PBE+D3(BJ) predicts that ordered ReS₁.₅Se₀.₅ [P3m1, #156] (remark: without LO-TO splitting) has an ω_max(Γ) of 371 1/cm.

When unstrained SiO2 (α-quartz, P3121) is measured, the band gap is 8.9 eV. DFT-PBE predicts that α-quartz SiO₂ ((0001) in-plane biaxial strain of -0.5%) has a calculated band gap of 5.7 eV.

DFT-PBEsol gives Cs₄Au₆S₅ [P31m, #157] (+1.5% axial strain along [0001] at fixed cross-section) an average nearest-neighbor distance ⟨d_NN⟩ of 2.624 Å, a smallest first-neighbour distance of sulfur of 2.298 Å and a largest S–ligand distance in the first coordination shell of 2.305 Å.

PET-MAD-S 1.6 (machine-learned potential) predicts that ordered Sn₀.₁₂₅Ge₀.₁₂₅Si₀.₇₅ [R3m, #160] (at 1 GPa) has a wavenumber of the lowest-lying optical phonon at the Brillouin zone centre (negative if imaginary) of 98.49 1/cm.

Experimentally, MoSSe (P3m1) has an optical gap of 1.78 eV (film, 1 layer, 0 K, photoluminescence of the neutral exciton). PBE0@PBE predicts that MoSSe [P6₃mc, #186] has a calculated band gap of 1.8 eV.

DFT-PBEsol gives Si5C3 [Pm] (+2% uniaxial strain along [100]) a DOS within ~0.2 eV of E_F of 0.150 states/eV per atom, an E_strain of 4.136 meV atom⁻¹ and a σ_uniaxial (tensile > 0) of 5.391 GPa.

DFT-PBEsol gives NiB [P63/mmc] (+3% biaxial strain in the (0001) plane, other dimensions held) a DOS within ~0.2 eV of E_F of 0.579 states/eV per atom, a Fermi velocity averaged over the Fermi surface of 3.683 10⁵ m/s, an E_strain of 23.05 meV atom⁻¹ and an average of the two in-plane principal stresses (tension taken as positive) of 13.86 GPa.

DFT-PBEsol predicts that ordered Ge₀.₂₅Si₀.₇₅O₂ [P4̄, #81] (+1% [100] uniaxial strain) (remark: doubtful) has a m_h* (harmonic average over directions) of 5.091 m_0.

DFT-PBEsol gives ordered Ba₀.₅Sr₀.₅Hf₀.₅Zr₀.₅O₃ [F4̄3m, #216] a unit cell dimension a of 8.289 Å, a density of 6.888 g cm⁻³ and an average nearest-neighbor distance ⟨d_NN⟩ of 2.238 Å.

DFT-PBEsol predicts that ordered Ge₀.₂₅Si₀.₇₅ [P2/m, #10] ((001)-plane biaxial strain: +2.4%, cell clamped out of plane) has a calculated band gap of 0.2 eV.

GLLB-SC predicts that monoclinic LiBO₂ ((001) in-plane biaxial strain of -1.5%) has an electron band mass of 0.67 m_0.

DFT (LDA) predicts that AlPb₂NbO₆ [Pmm2, #25] has a m_h* (harmonic average over directions) of 0.503 m_0.

DFT (r2SCAN) gives ordered Zn₀.₅Cd₀.₅Ge₀.₅Si₀.₅O₃ [R3, #146] (+1% [0001] uniaxial strain) a V/N of 10 Å3/atom.

When Ni (bcc, Im-3m) is measured, the saturation moment per atom is 0.52 μB (film under 3.5 nm thick on GaAs(001)). DFT-PBEsol gives body-centered cubic Ni a net magnetic moment μ of 0.6 μB/atom.

hybrid DFT (HSE06) gives a sheet of MnCl2 (on the lattice of CoCl2) a net magnetic moment μ of 1.7 μB/atom.

DFT-PBEsol gives GaIn₂BN₄ [P3m1, #156] a density of 6.327 g cm⁻³, an average nearest-neighbor distance ⟨d_NN⟩ of 1.868 Å, a unit cell dimension a of 3.223 Å, a cell parameter along the c axis of 10.69 Å and an average of the 4 shortest interatomic distances from the In site of 2.096 Å.